KV₂O₁₃I₃ (Ima2) / HSE06, corrected for spin-orbit coupling / calculated least direct gap: 2.93 eV
Cu3N (Pm-3m) / HSEsol / highest phonon at Γ with LO-TO splitting: 705 cm⁻¹ / LO phonon at Γ: 705 cm⁻¹
cubic rubidium hexabromostannate / BEEF-vdW / calculated least direct gap: 1.31 eV
CeTe₃ (cerium tritelluride) (Cmcm) / HSE06+D3 / magnetic moment: 0.25 μB/atom
Rb₂CuCl₄ (rubidium tetrachlorocuprate) (Cmce) / optB88-vdW / elastic constant C33: 31.4 GPa / elastic constant C44: 14.5 GPa / elastic constant C66: 4.1 GPa
Cs₂HfF₆ (cesium hexafluorohafnate) (P3̄m1) / r²SCAN+D4 (remark: the highest of several in any direction) / LO phonon at Γ: 534 cm⁻¹
CdMoTeO₆ (cadmium telluromolybdate) (P4̄2₁m) / HSE06+D3 (remark: D3 may have made this false) / lattice constant a: 5.228 Å / lattice constant c: 9.002 Å [measured: a = 5.284, c = 9.059 Å (powder X-ray diffraction)]
half-Heusler lithium zinc phosphide / r²SCAN+D3 / lattice constant a: 5.659 Å [measured: a = 5.76 Å (filled zincblende)]
chalcopyrite zinc tin arsenide / vdW-DF3-opt2 / volume: 25.6 Å³/atom [measured: volume 25.04 Å³/atom (diffraction)]
RbFeMo2O8 (P-3m1) / PBE / volume: 18.6 Å³/atom
CdCeCsSe₃ (Cmcm), at the r2SCAN+rVV10 geometry / r²SCANh / calculated band gap: 2.70 eV [measured: band gap 2.4 eV (orthorhombic)]
cubic perovskite barium titanium oxide / AM05 / bulk modulus: 174 GPa [measured: bulk modulus 200 GPa (cubic perovskite)]
AlB2-type tantalum diboride (P6/mmm) / revTPSS / bulk modulus: 323 GPa [measured: bulk modulus 336.3 GPa (AlB2-type hexagonal, powder, equation of state from high-pressure X-ray diffraction)]
CeB₄ (cerium tetraboride) (P4/mbm) / vdW-DF-cx / spin moment of Ce: 0.00 μB
Co3S4 (Fd-3m) / r²SCANh / lattice constant a: 9.516 Å [measured: a = 9.401 Å (linnaeite, spinel type, 298 K, X-ray diffraction)]
Ga₂Ru (Fddd) / PBE / lattice constant a: 4.784 Å / lattice constant b: 8.270 Å / lattice constant c: 8.758 Å [measured: a = 8.19, c = 8.712 Å (orthorhombic TiSi2 type, ceramic, powder XRD, on the paper's own axes)]